DFT results

| Formula | Symmetry | Method | Remark | Mean atomic volume [Å³ per atom] | experiment |
|---|---|---|---|---|---|
| Pd2CdIn5 | Amm2 | N12 | doubtful: it relaxed to a cell whose proportions differ from the given one's by over 8% | 20.7 | - |
| AuCu3 | I4/mmm | PBEsol | - | 12.8 | AuCu3 (Pm-3m): volume = 13.08 Å³/atom (diffraction) |